- Ge2SiSn in Imm2, orthorhombic: DFT-PBEsol volume 24.7 Å3/atom
- Sn3Yb(111) surface in Pm-3m, cubic, 10.7 Å thick film: BEEF-vdW (remark: doubtful: it includes the strain energy of another functional's geometry) γ_surf 0.50 J/m²
- C4Ta3Zr in Pmmm, orthorhombic, substitutional Hf impurity at the Zr site, sublattice concentration 1/4: DFT-r2SCAN lattice parameter a 3.187 angstrom, b lattice parameter 4.512 angstrom, c lattice constant 6.396 angstrom, ⟨d⟩ from the doped site to its 6 NNs 2.268 angstrom, per-atom volume change ΔV/V0 -0.269 %
- SrZn3Ga9 in P-1, neutral H interstitial, 26-atom cell: DFT-r2SCAN density of states within about 0.4 eV of the Fermi energy 0.303 states/eV per atom
- BrCoTe in C2/m, monoclinic, 2D form, 5 monolayers: DFT-HSE06 ionisation energy 5.59 eV
- MgScZr2, thin film exposing the (110) face, approximately 9 Å thick, with Cd on the outermost Mg sites: DFT-PBEsol mean distance to the closest neighbouring atom 3.003 angstrom, z_max − z_min of the atomic positions 6.801 angstrom, substituent–host nearest-neighbor distance in the film 2.996 angstrom
- Fe3B2 in P4/mbm, (101) surface, 6.3 Å film: DFT-r2SCAN (remark: doubtful) work function Φ 4.28 eV
- Ba4I4Te in C2/m, monoclinic: DFT-PBEsol volume 44.0 Å3/atom
- Ag2BaHfSe4(001) surface in I222, orthorhombic, 12.8 Å thick film: sX-LDA calculated bandgap energy 1.90 eV
- beta-tungsten diphosphide(100) surface, 4.7 Å thick film: DFT-r2SCAN mean distance to the closest neighbouring atom 2.247 angstrom, film thickness measured between the outermost atomic centers 3.230 angstrom, shortest interatomic contact 2.143 angstrom
- BiIn3Se in P21/m, monoclinic: PET-MAD-S 1.6 (machine-learned potential) (remark: without LO-TO splitting) maximum zone-center phonon frequency (no LO-TO splitting) 181 cm^-1
- Ge5Si2Sn in Pm, monoclinic: DFT-HSE06 calculated widest gap in the density of states around EF 0.227 eV, calculated E_gap (HOMO-LUMO) 0.227 eV
- In3GaTe2Se2 in P3m1: r²SCAN+D3(BJ) lattice parameter a 4.110 angstrom, c lattice constant 34.15 angstrom
- Al9Ni2Pt3Ti in R3, rhombohedral: SevenNet-l3i5 (machine-learned potential) heat of formation -0.73 eV/atom
- Ag2Cu7 in C2/m, monoclinic: DFT-PBEsol bulk modulus B 151 GPa
- zinc-blende CdS in F-43m: PET-OMat-S (machine-learned potential) volume 26.1 Å3/atom; vs experiment: volume = 24.81 Å³/atom (diffraction)